{"formula": "Ga5P4Sb", "sg": "Imm2", "xc": "PBEsol", "remark": "doubtful", "static dielectric constant": 14.2}
{"formula": "Zn3AsI3", "sg": "Pm", "xc": "PBEsol", "static dielectric constant": 9.5}
{"formula": "CsRbLiRhBr6", "sg": "P3m1", "case": "+3% biaxial strain in the (11-20) plane, other dimensions held", "xc": "PBEsol", "static dielectric constant": 8.7}
{"formula": "SrTiF6", "sg": "R-3", "xc": "r2SCAN", "static dielectric constant": 5.5}
{"formula": "HfPdPb", "sg": "F-43m", "xc": "PBEsol", "remark": "doubtful", "static dielectric constant": 26.1}
{"formula": "Cs2ClBr", "sg": "P4/mmm", "xc": "PBEsol", "static dielectric constant": 6.3}
{"formula": "YScO4", "sg": "Cm", "case": "+2% biaxial strain in the (010) plane, other dimensions held", "xc": "PBEsol", "static dielectric constant": 14.8}
{"formula": "FrAu3S2", "sg": "C2/m", "xc": "PBEsol", "static dielectric constant": 8.7}
{"formula": "Zn2GeSiP4", "sg": "I-4", "xc": "PBEsol", "remark": "doubtful", "static dielectric constant": 13.2}
{"formula": "Sc3In2N5", "sg": "R-3m", "xc": "PBEsol", "static dielectric constant": 44.2}
{"formula": "Mg3Y2O6", "sg": "R3m", "xc": "r2SCAN", "static dielectric constant": 11.9}
{"formula": "Rb2Ag2TiSe4", "sg": "C222", "xc": "r2SCAN", "static dielectric constant": 9.5}
{"formula": "cubic perovskite barium zirconate", "case": "+4.5% shear strain between [110] and [001]", "xc": "r2SCAN", "remark": "doubtful: two programs disagree under PBEsol", "static dielectric constant": 56.9, "experiment": "unstrained BaZrO3 (Pm-3m): static permittivity 39"}
{"formula": "NaLiSn2Br6", "sg": "R3", "xc": "PBEsol", "static dielectric constant": 23.4}
{"formula": "ZrSe2", "sg": "I-42d", "xc": "PBEsol", "static dielectric constant": 9.7}
{"formula": "CaMgC3", "sg": "Pmn21", "xc": "r2SCAN+D3(BJ)-ATM", "static dielectric constant": 11.9}
{"formula": "BaSrBi2S5", "sg": "Cm", "case": "+3.6% shear strain between [100] and [010]", "xc": "PBEsol", "static dielectric constant": 38.6}
{"formula": "K3Sc3Se2STe3", "sg": "Cm", "case": "+1.6% uniaxial strain along [100], other dimensions held", "xc": "r2SCAN", "static dielectric constant": 14.7}
{"formula": "yttrium orthoaluminate (YAlO3)", "sg": "Imma", "xc": "r2SCAN", "static dielectric constant": 22.3, "experiment": "YAlO3 (Pnma): static permittivity 16 (300 K, at 10 GHz)"}
{"formula": "H4PbNCl3", "sg": "R3", "case": "+3.38% shear strain between [1-100] and [0001]", "xc": "r2SCAN", "static dielectric constant": 16.7}
{"formula": "RbYRuH6", "sg": "F-43m", "case": "on the lattice of KYRuH6", "xc": "PBEsol", "static dielectric constant": 20.8}
{"formula": "CaCdSn2O6", "sg": "Imm2", "case": "on the lattice of CaMgSn2O6", "xc": "r2SCAN+D3(BJ)", "static dielectric constant": 27.3}
{"formula": "K2LiAlH6", "sg": "Fm-3m", "case": "at 1.5 GPa", "xc": "r2SCAN", "static dielectric constant": 8.2}
{"formula": "orthorhombic MgSiN2", "sg": "Pna21", "case": "+2.4% uniaxial strain along [100], other dimensions held", "xc": "PBEsol", "static dielectric constant": 9.1, "experiment": "unstrained MgSiN2 (Pna21): static permittivity 10 (powder)"}